NaLa₂Cu₃P₃ (P6₃/mmc); r2SCAN meta-GGA; magnetic moment 0.08 μB per atom
Sr₄Au₇Sn₉ (P-4m2); r2SCAN meta-GGA; magnetic moment 0.00 μB per atom
ScNbCo₂Sb₂ (Cm); DFT (PBE); magnetic moment 0.00 μB per atom
CoAuO2 (P63/mmc); r2SCAN+U; magnetic moment 0.00 μB per atom
La₂MgNiO₆ (R-3); PBE+U; magnetic moment 0.00 μB per atom
pyrochlore AlF₃; DFT (PBE); magnetic moment 0.00 μB per atom
CsMnTe₂ (C2/c); DFT (PBE); magnetic moment 0.00 μB per atom
MgInF₃ (Pm-3m); r2SCAN meta-GGA; magnetic moment 0.00 μB per atom
InAlF₄ (Ama2); DFT (PBE); magnetic moment 0.00 μB per atom
PrPdPtB (P3₂12); DFT (PBE) (remark: 4f moments left out); magnetic moment 0.00 μB per atom
ScAlSi (I4/mmm); r2SCAN meta-GGA; magnetic moment 0.00 μB per atom
Li₂MnOS (P4/mmm); r2SCAN meta-GGA; magnetic moment 0.00 μB per atom
LaLuSeS₂ (Pnma); DFT (PBE); magnetic moment 0.00 μB per atom
La₂ZnZrO₆ (P2₁/c); r2SCAN meta-GGA; magnetic moment 0.00 μB per atom
Zr2CN (R-3m); r2SCAN meta-GGA; magnetic moment 0.00 μB per atom
Eu₂Nb₅O₉ (P4/mmm); DFT (PBE); magnetic moment 0.86 μB per atom
KScIr4P4 (P4/mmm); r2SCAN meta-GGA; magnetic moment 0.00 μB per atom
UB₄ (P4/mbm); DFT (PBE); magnetic moment 0.00 μB per atom
lacunar spinel GaV₄Se₈ (F-43m); DFT (PBE); magnetic moment 0.38 μB per atom; vs experiment: GaV4Se8 (rhombohedral distorted lacunar spinel, R3m): saturation moment per atom = 0.06538 μB (1.8 K, SQUID magnetometry)
LaGa₂ (P6/mmm); DFT (PBE); magnetic moment 0.00 μB per atom
Li2AuSb (F-43m); HSE06 hybrid DFT; magnetic moment 0.00 μB per atom
Pb₂ZnWO₆ (Pnma); r2SCANh; magnetic moment 0.00 μB per atom
NiFe₃O₅F (C2); r2SCAN+U; magnetic moment 0.00 μB per atom
LiLa2MoO6 (P21/c); r2SCAN+U; magnetic moment 0.10 μB per atom
Co₂IrPd₂ (P-6m2); r2SCAN meta-GGA (remark: the magnetic order is undecided); magnetic moment 1.08 μB per atom
LiZn₂InSe₄ (P-42m); r2SCAN meta-GGA; magnetic moment 0.00 μB per atom
NaGaS₂ (I222); r2SCAN+rVV10; magnetic moment 0.00 μB per atom
Fe₃Pt (Fm-3m); DFT (PBE); magnetic moment 2.22 μB per atom; vs experiment: Fe3Pt (Cu3Au (L1_2) type, ordered, Pm-3m): saturation moment per atom = 2.2 μB (extrapolated to 0 K, magnetization)
Tl3AlTe3 (P-1); r2SCAN meta-GGA; magnetic moment 0.00 μB per atom
YMnZn (P-62m); r2SCAN meta-GGA; magnetic moment 0.48 μB per atom
Rb₂Ir₂F₁₃ (P-1); r2SCAN meta-GGA; magnetic moment 0.29 μB per atom
RbTcF5 (C2/c); r2SCAN+rVV10; magnetic moment 0.00 μB per atom